DFT results

AM05 run on MnGa2O4 (space group I-4) finished: magnetization M = 0.71 μB/atom
HSE03 run on CoNi5 (space group P4/mmm), ε_[110] = -0.8%, uniaxial finished: magnetization M = 1.05 μB/atom
mBEEF run on MgPt2Ni (space group Cmmm), +2.25% shear deformation between [010] and [100] finished: magnetization M = 0.28 μB/atom
optB88-vdW run on Y3MoO6 (space group R-3) finished: magnetization M = 0.00 μB/atom
vdW-DF2 run on MoN2F4 (space group P-1), under 4 GPa finished: magnetization M = 0.29 μB/atom
HSE run on RbCrTe2 (space group R3m) finished: magnetization M = 0.75 μB/atom
LDA (VWN) run on W2CoIr3 (space group R-3m) (remark: not the ground state) finished: magnetization M = 0.13 μB/atom
r²SCAN run on NbCoGa2 (space group P4/mmm) finished: magnetization M = 0.15 μB/atom
r²SCAN run on TiCoGe (space group P-62m), ε_[11-20] = -2.4%, uniaxial finished: magnetization M = 0.17 μB/atom
GGA-PBEsol run on Cd2Fe3Si (space group R-3m) finished: magnetization M = 0.97 μB/atom
r2SCAN+rVV10 run on Mn2Ge (space group P6_3/mmc), +1.5% shear deformation between [0001] and [11-20] finished: magnetization M = 2.11 μB/atom
vdW-DF-cx run on BaVNiP2 (space group I-4m2) finished: magnetization M = 0.17 μB/atom
HSE12 run on Co3PtN (space group Pm-3m) finished: magnetization M = 1.23 μB/atom
GGA-PBEsol run on MnGaGe (space group P4/nmm), -1.2% biaxial strain parallel to (100) finished: magnetization M = 0.55 μB/atom [lab value: unstrained MnGaGe (P4/nmm): net moment = 0.553 μB/atom (at 4.2 K, from the saturation magnetisation)]
rSCAN run on VInF3 (space group Pm-3m) finished: magnetization M = 0.00 μB/atom
r²SCAN run on HfMnAu4 (space group C2/m), +4.5% shear strain between [010] and [100] finished: magnetization M = 0.74 μB/atom
N12-SX run on CuSnF6 (space group P-1) finished: magnetization M = 0.12 μB/atom
HSE12s run on LuFeO3 (space group R-3c) finished: magnetization M = 1.00 μB/atom [lab value: LuFeO3 (orthoferrite, Pnma): saturation moment per atom = 0.0108 μB (in a saturating field, weak ferromagnetic moment of canted antiferromagnet)]
WC run on VPd3 (space group Pm-3m) (remark: not the ground state; doubtful) finished: magnetization M = 0.31 μB/atom
r²SCAN run on CoCu7 (space group Fmmm) finished: magnetization M = 0.00 μB/atom
r²SCAN run on SrVF6 (space group R-3m), (11-20)-plane biaxial strain: +2%, cell clamped out of plane finished: magnetization M = 0.12 μB/atom
r²SCAN run on gupeiite (Fe3Si) finished: magnetization M = 1.65 μB/atom [lab value: saturation moment per atom = 1.15 μB (D0_3, polycrystal, 300 K, MPMS magnetometry)]
PBEsol+SOC run on Eu2FeH6 (space group Fm-3m), +1% biaxial strain parallel to (001) finished: magnetization M = 1.55 μB/atom
LDA (VWN) run on CoIr3 (space group P4/mmm) finished: magnetization M = 0.00 μB/atom